Simulation summary

Formula, Space group, Method, Volume [Å³ per atom], lab value
Co3Ni13, Amm2, r2SCAN, 10.6, -
Ba2S4Ta, I4/mmm, r²SCAN+rVV10, 25.7, -
Cu3Au-type InLa3, -, r2SCAN, 32.8, volume 32.88 Å³/atom (diffraction)
CGaW2, P63/mmc, r2SCAN, 13.2, -
Ge3Ni7, C2/m, r2SCAN, 11.3, -
Ca2Ag2Al, Immm, r2SCAN, 23.9, -
P2Pd4Y, P42/mnm, r2SCAN, 16.0, -
Ti11IrB24, R-3m, r2SCAN, 8.5, -